First-principles data

Calculations on KPb2Cl5 in P2_1/c with AM05 (remark: it relaxed far from the starting structure; without LO-TO splitting) yield a highest Γ-point phonon frequency of 208 cm-1.
With r²SCAN+D4, we obtain for eulytine (Bi4Si3O12) a static dielectric constant ε0 of 15.7. As measured, Bi4Si3O12 (I-43d) has a static permittivity of 13.7 (eulytite, single crystal, 298 K).
With HISS, we obtain for calciotantite (CaTa4O11) (on the r2SCAN structure) a calculated minimum direct energy gap of 6.01 eV. Experimentally, it has a band gap of 4.4 eV (powder).
With r²SCAN+D3, we obtain for LaVO4 in P21/c (remark: without LO-TO splitting) a highest Γ-point phonon frequency of 901 cm-1. In experiments on LaVO4 (P21/c), the highest zone-centre phonon is 882 cm⁻¹ (single crystal, polarized Raman).
Calculations on LiN3 in C2/m with r²SCAN+D3 yield a G_iso of 19.8 GPa, a Young's modulus of a randomly oriented polycrystal of 51.3 GPa, a ν (polycrystalline) of 0.295, a second-order elastic constant C11 of 78.8 GPa, a second-order elastic constant C12 of 21.8 GPa and a second-order elastic constant C13 of 17.3 GPa.
With rVV10, we obtain for Tb3Fe5O12 garnet (remark: 4f moments left out) a magnetic moment per atom of 0.25 μ_B/atom. As measured, it has a saturation moment per atom of 0.91 μB (garnet, saturation moment at 0 K).
Calculations on Cs3Nb2AsSe11 in Cc (on the r2SCAN+rVV10 structure) with an optimally tuned hybrid with spin-orbit coupling yield a calculated minimum direct energy gap of 2.39 eV.
Calculations on tetragonal BiOBr in P4/nmm with PBE yield a unit-cell edge length a of 3.950 Å and a c lattice constant of 9.454 Å. As measured, it has a = 3.928, c = 8.116 Å (tetragonal).
Calculations on ReCl3 in R-3m with r²SCAN0 yield a unit-cell edge length a of 10.228 Å and a c lattice constant of 21.906 Å. As measured, it has a = 10.33, c = 20.36 Å (diffraction).
Calculations on Rb(H2SeO3)(HSeO3) in P2_12_12_1 with optB88-vdW yield an E_f of -1.13 eV per atom.
With r²SCAN+rVV10, Reuss's bound, as under hydrostatic pressure, we obtain for rhombohedral BiFeO3 in R3c a bulk modulus K of 117 GPa. Experimentally, BiFeO3 (R3c) has a bulk modulus of 100 GPa (powder, synchrotron XRD in a diamond anvil cell at room temperature).
Calculations on euclase (BeAlSiO4(OH)) with HSE06+D3 yield an ε_inf of 2.70.
With RPBE, we obtain for rock-salt SnTe in Fm-3m a calculated minimum direct energy gap of 0.18 eV. In experiments on it, the band gap is 0.18 eV (NaCl type, 300 K).
Calculations on chalcopyrite ZnGeP2 in I-42d with PBEsol (remark: the highest of several in any direction) yield a LO(Γ) frequency of 393 cm-1.
With rVV10, we obtain for Bi12TiO20 in I23 a G_iso of 31.4 GPa, a Young's modulus of a randomly oriented polycrystal of 80.0 GPa, a ν (polycrystalline) of 0.275, a second-order elastic constant C11 of 120 GPa, a second-order elastic constant C12 of 28.8 GPa and a second-order elastic constant C13 of 28.8 GPa. When it is measured, the C11 is 112 GPa (295 K, piezoelectric resonance) and the C12 is 28 GPa (295 K).
With PBE, we obtain for BaSn2S5 in Pccn a unit-cell edge length a of 6.746 Å, a cell length b of 10.850 Å and a c lattice constant of 11.658 Å. In the lab, it shows a = 6.674, b = 10.607, c = 11.394 Å (293 K, diffraction, on the paper's own axes).
With r2SCAN, we obtain for rhombohedral Sb2Te3 (remark: of the electrons alone, at long wavelengths) a real part of the refractive index of 5.52 and a linear birefringence of 1.92. Experimentally, it has a refractive index of 9 (trigonal).
With G0W0@PBE, we obtain for RbPSe6 in Pca2_1 (on the r2SCAN+rVV10 structure) a calculated minimum direct energy gap of 2.79 eV.
Calculations on Ga4SnS7 in Pc with r2SCAN yield an E_f of -0.78 eV per atom.
Calculations on beta-GaS (on the r2SCAN+rVV10 structure) with HSE06 yield a calculated electronic band gap of 2.33 eV. Experimentally, it has a band gap of 2.5 eV.
Calculations on Zn2P2S6 in C2/m with r²SCAN0 yield an E_f of -0.59 eV per atom.
With vdW-DF3-opt2, we obtain for chromite (FeCr2O4) a G_iso of 59.6 GPa, a Young's modulus of a randomly oriented polycrystal of 162 GPa, a ν (polycrystalline) of 0.357, a second-order elastic constant C11 of 250 GPa, a second-order elastic constant C12 of 157 GPa and a second-order elastic constant C13 of 157 GPa. As measured, it has a shear modulus of 104.9 GPa (chromite, spinel, single crystal, 298 K), a C11 of 322 GPa (chromite, spinel, single crystal, 298 K) and a C12 of 144 GPa (chromite, spinel, single crystal, 298 K).
With PBE0, Reuss's bound, as under hydrostatic pressure, we obtain for BaZnF4 in Cmc2_1 a bulk modulus K of 58 GPa.
With optB86b-vdW, we obtain for bixbyite In2O3 in Ia-3 a G_iso of 57.8 GPa, a Young's modulus of a randomly oriented polycrystal of 154 GPa, a ν (polycrystalline) of 0.333, a second-order elastic constant C11 of 230 GPa, a second-order elastic constant C12 of 115 GPa and a second-order elastic constant C13 of 115 GPa. In experiments on In2O3 (phase not stated), the Young's modulus is 160.03 GPa (film, 298 K, crystallised by plasma bombardment at -800 V bias, on glass, 30 nm indentation depth, nanoindentation).